Simulation summary

| Crystal | Symmetry | Theory | Result | measured |
|---|---|---|---|---|
| LiBaCl₃ | P4/mbm, No. 127 | time-dependent LDA | energy loss at the strongest EEL peak by time-dependent density functional theory 23.4 eV | - |
| MnB | Cmcm, No. 63 | r2SCAN meta-GGA | magnetic moment 1.0 Bohr magnetons per atom | saturation moment per atom = 0.77 μB (10 K, vibrating-sample magnetometry) |